DFT results

formula  symmetry  system  functional  remark  result  measured
monoclinic TaAuSbS<sub>5</sub>  C2/m  -  r²SCAN+rVV10  -  magnetic moment per atom 0.0 Bohr magnetons per atom  -
chalcopyrite GaCuS<sub>2</sub>  -  -  r2SCAN  -  energy release (−ΔE) on reactive uptake of O<sub>2</sub> 4.04 eV per molecule; O<sub>2</sub> mass uptake (step 1) 6.1 %  -
Zr4PtSi4  Amm2  -  r2SCAN  -  ΔH<sub>f</sub> -1.1 eV atom⁻¹  -
tetragonal Au<sub>2</sub>V<sub>5</sub>Nb(211) surface  P-4m2  -  r2SCAN  -  specific surface energy 2.3 J/m^2  -
orthorhombic VCrAgO<sub>4</sub>  Pmma  -  r²SCAN+U  the magnetic order is undecided  maximum magnetic moment on an individual atom 2.38 μB; J<sub>s</sub> 0.00 T; min(E<sub>non</sub>-FM) − E<sub>FM</sub> -1 meV per magnetic atom  -
orthorhombic PdFeP(210) surface  Pnma  -  r2SCAN  -  work function φ 4.7 eV  -
monoclinic ZrNi<sub>2</sub>O<sub>4</sub>  P2/c  -  r²SCAN+U  -  volume per atom 11 Å³/atom  -
Ni2ScRuO6  R3  -  r²SCAN+U  -  volume per atom 11 Å³/atom  -
GeSe3  P43  -  r²SCAN+rVV10  -  ΔH<sub>f</sub> -0.2 eV atom⁻¹  -
Hf3GeC2  P63/mmc  -  revTPSS  -  density 12.01 g/cm³; DOS(E<sub>F</sub>) 0.26 per eV per atom  -
orthorhombic BaS<sub>2</sub>  Pna2<sub>1</sub>  -  HSEsol  -  volume per atom 29 Å³/atom  BaS2 (C2/c): volume = 29.04 Å³/atom (diffraction)
trigonal Be<sub>2</sub>Cu  P-3m1  -  r2SCAN  -  ΔH<sub>f</sub> 0.0 eV atom⁻¹  -
HfNbMn2  Fm-3m  no spin  r2SCAN  -  density 10.70 g/cm³; cohesion energy 4.77 eV atom⁻¹; DOS(E<sub>F</sub>) 1.057 per eV per atom  -
trigonal Pd<sub>9</sub>Co<sub>3</sub>Ti<sub>3</sub>Sc(10-10) surface  P-3m1  -  r2SCAN  -  specific surface energy 1.9 J/m^2  -
orthorhombic Tc<sub>4</sub>AuCu<sub>2</sub>CaO<sub>12</sub>  Immm  -  r²SCAN+U  -  ΔH<sub>f</sub> -1.6 eV atom⁻¹  -
monoclinic SnSrO  P2<sub>1</sub>/m  -  r2SCAN  -  density 5.64 g/cm³; formation energy with respect to competing phases 218 meV per atom; cohesion energy 4.40 eV atom⁻¹; DOS(E<sub>F</sub>) 0.07 per eV per atom  -